Computed values

Bi4SeTe5 (R-3m), +1.6% uniaxial strain along [1-100], other dimensions held | r²SCAN+rVV10 | average distance from each atom to its closest neighbor: 3.083 Å | minimum first-shell coordination distance d_min of Se: 3.108 Å | maximum distance from Se to its first-shell neighbors: 3.123 Å
triclinic PbAg₂BeTe₃Se (P1) | DFT-HSE06 | atomic volume: 30 Å³ per atom
HfWSe2Te2 (P-6m2) | rVV10 (remark: without LO-TO splitting) | top zone-centre optical mode: 260 cm-1
orthorhombic Ni₂ZnCa₂ (Immm) | DFT-PBEsol | density of states within about 0.2 eV of the Fermi energy: 0.515 states/eV per atom
orthorhombic GeSe (Pmmn) | CAM-B3LYP | calculated bandgap: 2.6 eV; vs expt.: GeSe (Pnma): band gap = 1.13 eV (single crystal, room-temperature absorption)
tetragonal Ir₆RuTi (P4/mmm) | HISS | calculated bandgap: 0.0 eV
orthorhombic Li₅NBr₂ (Immm), under an applied pressure of 12 GPa | PBEsol+D3(BJ) | calculated Eg (direct): 3.037 eV
cubic ZnLiN (F4̄3m) | DFT-PBEsol | calculated bandgap: 0.7 eV; vs expt.: band gap = 1.91 eV (at an unstated temperature)
tetragonal CdCaGe (P4/nmm) | DFT-HSE06 | calculated bandgap: 0.0 eV
tetragonal InRuZr₂ (P4/mmm) | DFT-r2SCAN | softest optical mode frequency at q = 0 (negative if unstable): 76.04 cm-1
C54 Al₂Ru, ε_biax = -2% in the (001) plane | DFT-r2SCAN | atomic volume: 13 Å³ per atom
tetragonal Ti₂GeAsTe₂ (P4̄m2) | rVV10 | density of states within about 0.4 eV of the Fermi energy: 0.464 states/eV per atom
MoFeCoSi (F-43m) | BEEF-vdW | magnetization M: 0.7 Bohr magnetons per atom
orthorhombic Al₄SrBaS₄Se₄ (C222), under an applied pressure of 4 GPa | BEEF-vdW | atomic volume: 25 Å³ per atom
orthorhombic SnSi₅ (Imm2) | GFN1-xTB (tight binding) | softest optical mode frequency at q = 0 (negative if unstable): 74.17 cm-1
tetragonal BiGa₂Rh₄Nb₄Sb (I4̄), keeping the Nb₄Co₄Ga₂BiSb lattice | HSEsol | calculated bandgap: 0.9 eV
triclinic AlInBeTeSe₃ (P1), under an applied pressure of 6 GPa | DFT-HSE06 | calculated Eg (direct): 2.403 eV
trigonal RhLiRb₂Br₆ (P3̄m1) | TASK (remark: doubtful) | hole effective mass mh* harmonically averaged over directions: 2.861 mₑ
rhombohedral Sb₄Se₃ (R3̄m), under uniaxial strain of +2% in the [11̄00] direction, other dimensions fixed | r²SCAN+D3(BJ) | softest optical mode frequency at q = 0 (negative if unstable): 20.42 cm-1
tetragonal GaFrO₂ (I4̄2d), keeping the FrInO₂ lattice | DFT-HSE06 (remark: doubtful; without LO-TO splitting) | top zone-centre optical mode: 690 cm-1
MgZnGe2P4 (I-4) | DFT-PBEsol (remark: doubtful) | static dielectric constant κ: 13
monoclinic Ga₂B₂N₂SbAs (Cm) | HISS | atomic volume: 14 Å³ per atom
monoclinic Ga₂ScYN₄ (C2/m) | DFT-PBEsol | electron band mass: 0.45 mₑ
triclinic AlGaIn₂Sb₃As (P1), ε_biax = -2% in the (001) plane | DFT-r2SCAN | strain energy: 6.322 meV/atom | mean in-plane stress σ∥ (positive = tensile): -1.719 GPa
trigonal VZrI₆ (P3̄1m) | DFT (LDA) (remark: not the ground state; without LO-TO splitting) | top zone-centre optical mode: 230 cm-1
tetragonal Co₂B (I4/mcm) | AM05 | magnetization M: 0.6 Bohr magnetons per atom; vs expt.: saturation moment per atom = 0.5222 μB (single crystal, easy-axis spontaneous magnetization from Arrott-Belov plots)
tetragonal Sr₂Ca₂SbBiO (I4mm), -1% [001] uniaxial strain | BLYP | atomic volume: 30 Å³ per atom
tetragonal GaCoSc₂ (P4/mmm) | PET-OMat-S (machine-learned potential) | atomic volume: 17 Å³ per atom
hexagonal GaIrNb (P6̄2m) | DFT-PBEsol | ρ(300 K): 43 μΩ·cm
orthorhombic Pt₂Nb (Cmcm) | DFT-PBEsol | formation enthalpy: -0.7 eV/atom
tetragonal RhZrMg (P4/nmm) | DFT-PBEsol | formation enthalpy: -0.5 eV/atom
tetragonal AlNi₆Zr (P4/mmm), under an applied pressure of 16 GPa | DFT-r2SCAN | density of states within about 0.2 eV of the Fermi energy: 0.645 states/eV per atom